| crystal | space group | system | method | remark | result | experiment |
|---|---|---|---|---|---|---|
| Li₂Si | R-3m, no. 166 | - | GGA-PBEsol | - | basal-plane resistivity due to electron-phonon scattering at 300 K 13.50 uOhm cm; phonon resistivity ρph parallel to c at T = 300 K 44.19 uOhm cm; electron-phonon interaction constant lambda 0.257; electronic mean free path ℓ at 300 K 13.13 nm | - |
| La₄Al₂O | I4/mmm, no. 139 | fixed La₄Ga₂O cell | HSE | - | calculated band gap 0.0 eV | - |
| alpha-W₂C | P-3m1, no. 164 | - | LDA | - | calculated band gap 0.0 eV | W2C (hexagonal): band gap 0 eV (a metal, no gap) |
| RbIO₃ | R3m, no. 160 | fixed CsIO₃ cell | GW (G0W0 from PBE) | - | calculated band gap 5.3 eV | unstrained RbIO3 (R3m): optical gap 4.0 eV (at an unstated temperature) |
| BGa₃P₃Sb | P3m1, no. 156 | - | PET-MAD-S 1.6 (machine-learned potential) | - | volume 20 Å³/atom | - |
| RbAgCdTe₂ | I-4m2, no. 119 | - | GGA-PBEsol | - | lowest q = 0 optical phonon frequency ν_opt (minus sign if imaginary) 31.60 cm^-1 | - |
| Al | Fm-3m, no. 225 | uniaxial ε_[111] = -3.6%, ε⊥ = 0 | r²SCAN | - | electronic density of states near the Fermi level (within about 0.2 eV) 0.337 states/eV per atom; avg. Fermi velocity vF 15.49 10⁵ m/s; isotropically averaged Drude plasma energy 12.44 eV; bare in-plane plasma frequency ωp,ab 12.62 eV; c-axis Drude plasma frequency 12.06 eV; direction-averaged ρλ 5.368 10⁻¹⁶ Ω m² | unstrained Al (Fm-3m): plasma energy 14.98 eV, plasma energy 15.2 eV (from fit of measured dielectric function to free-electron model, optical), plasma energy 15 eV, product of resistivity and mean free path 7.6 10⁻¹⁶ Ω m² (single crystal, by Fuchs' model, residual resistivity against thickness) |
| W2IrRh | P4/mmm | - | HSE | - | volume 15 Å³/atom | - |
| TiPt₂Se₅Te | Cm, no. 8 | - | HSE06+D3(BJ) | - | calculated band gap 0.2 eV | - |
| ZrV₂B₂ | I4/mmm, no. 139 | - | GGA-PBEsol | - | in-plane ρ0 × λ (⊥ c) 9.271 10⁻¹⁶ Ω m²; c-axis resistivity scaling figure of merit (ρ0λ) 11.81 10⁻¹⁶ Ω m²; ν_VRH 0.256 | - |
| LaScS₂ | R-3m, no. 166 | fixed LaYS₂ cell | GGA-PBEsol | - | room-temperature resistivity 27 uOhm cm | - |
| YCuOTe | P4/nmm | - | HSE | - | calculated band gap 2.1 eV | - |
| La₃Fe₆SiGe₂ | C2/m, no. 12 | - | PET-OMat-S (machine-learned potential) | - | transverse acoustic velocity vT in polycrystalline form 2.324 km/s; elastic Debye temperature θD 290.5 K | - |
| SbTe3 | P4/mmm | - | N12-SX | doubtful | electronic density of states near the Fermi level (within about 0.2 eV) 0.436 states/eV per atom; avg. Fermi velocity vF 14.50 10⁵ m/s | - |
| CaLaPd₂As₂ | P-3m1, no. 164 | +3.6% [11-20] uniaxial strain | r²SCAN | - | lattice constant a 4.291 angstrom; c-axis lattice parameter 8.108 angstrom; ρ 6.777 g/cm3; mean nearest-neighbour (NN) spacing 2.712 angstrom; shortest center-to-vertex distance in the As coordination polyhedron 2.497 angstrom; first-shell As bond distance (max.) 2.522 angstrom | - |
| Rb₂HgSiSe₄ | I-42m, no. 121 | - | HSE | - | ρ 4.907 g/cm3; mean nearest-neighbour (NN) spacing 2.642 angstrom; lattice constant a 8.365 angstrom; c-axis lattice parameter 6.920 angstrom; mean bond length between the Rb site and its 14 nearest neighbours 3.761 angstrom | - |